Calculated properties

NbS2, sheet, -3% uniaxial strain in its plane, at right angles to a shortest lattice vector by PBE => E_vac − EF 6.0 eV
Zn2SSe (space group R3m), ε_[0001] = +1.2%, uniaxial by SevenNet-0 (machine-learned potential) => E_strain 0.896 meV per atom, uniaxial stress (tension positive) 1.093 GPa
HfTaCSn (space group P3m1) by SevenNet-l3i5 (machine-learned potential) => lowest optical phonon frequency at Γ (imaginary shown as negative) -52.31 cm⁻¹
Al2SeS (space group P-6m2) by PBE+D4 => computed E_gap 1.2 eV
Hf4AlN3 (space group P6_3/mmc) by PBEsol => mean density of states in a window of roughly ±0.4 eV centred on EF 0.237 states/eV per atom
GeSi2 (space group Cm) by GFN1-xTB (tight binding) => computed direct band gap 0.518 eV
GaAl2N3 (space group P3m1), +1.5% shear strain between [11-20] and [1-100] by PBEsol => ⟨dNN⟩ 1.899 angstrom, smallest first-neighbour distance of nitrogen 1.887 angstrom, distance from N to its farthest first-shell neighbor 1.955 angstrom
L12 Au3Cu, +1% biaxial strain parallel to (001) by EAM (force field) (remark: without LO-TO splitting) => highest phonon wavenumber at q = 0 (without LO–TO splitting) 155 cm⁻¹
Y3AlO6 (space group Cm) by PBE => avg. NN distance at the Al site (7 neighbors) 2.416 angstrom
PbTiO3 (space group R3m), ε_[0001] = +1%, uniaxial by GW (G0W0@PBE) => computed direct band gap 3.831 eV
ZnSiN2 (space group P-6m2), on the lattice of ZnGeN2 by rev-vdW-DF2 => mean density of states in a window of roughly ±0.2 eV centred on EF 0.431 states/eV per atom
In4Al4P4Sb3As (space group R3m), -1% biaxial strain in the (0001) plane by PBE => cell length a 8.450 angstrom, c 20.91 angstrom, mass density 4.359 g/cm³, ⟨dNN⟩ 2.484 angstrom, smallest first-neighbour distance of antimony 2.624 angstrom, distance from Sb to its farthest first-shell neighbor 2.822 angstrom
Hg4STe3 (space group Pmm2) by r²SCAN => K0 43 GPa
SrMnSn2 (space group I4/mmm) by MACE-MPA-0 (machine-learned potential) (remark: not the ground state) => K0 34 GPa
SrGeVO4 (space group Pnma) by PBE+U => cell length a 11.96 angstrom, unit-cell parameter b 6.773 angstrom, c 5.162 angstrom
rock-salt RbI (space group Fm-3m) by PBEsol => average volume per atom 49 Å3/atom; vs experiment: volume = 49.47 Å³/atom (diffraction)
IrNiRuSi6 (space group Imm2) by revPBE => computed E_gap 0.0 eV
Sr2NBr (space group R-3m) by HSE06@PBE => computed direct band gap 3.064 eV
γ-TaNO, -0.8% biaxial strain parallel to (001) by r²SCAN => cell length a 12.98 angstrom, unit-cell parameter b 3.833 angstrom, c 6.758 angstrom, mass density 8.736 g/cm³, ⟨dNN⟩ 1.940 angstrom, smallest first-neighbour distance of oxygen 1.913 angstrom; vs experiment: TaNO (C2/m): a = 12.931, b = 3.874, c = 6.698 Å (powder X-ray diffraction, on the paper's own axes)
Cd6S3SeTe2 (space group P3m1), +1.5% uniaxial strain along [11-20] by PBEsol => E_strain 0.604 meV per atom, uniaxial stress (tension positive) 0.573 GPa
Ga5PAs4 (space group R3m), +1% biaxial strain in the (0001) plane by r²SCAN => harmonic mean of the directional hole effective masses 0.140 m_0
Zn4SSe2Te (space group Pmm2), +2% uniaxial strain along [100] by vdW-DF-cx => computed direct band gap 1.169 eV
CsGaOSe (space group Pmm2), at p = 1 GPa by PBEsol => distance from Se to its farthest first-shell neighbor 2.413 angstrom, relative volume variation -2.276 %
Be2Zn3S4Se (space group R3m), ε_[11-20] = +2.4%, uniaxial by PBEsol => computed E_gap 2.6 eV